Ba3Ga3Si2NbO14 (P321): theory against experiment

Lattice constant a. Calculations give 8.537 Å with r²SCAN and 8.506 Å with GGA-PBEsol. Experiment gives 8.511 Å (single crystal, 296 K, single-crystal X-ray diffraction).

Lattice constant c. Calculations give 5.2 Å with r²SCAN and 5.182 Å with GGA-PBEsol. In the lab it is 5.194 Å (single crystal, 296 K, single-crystal X-ray diffraction).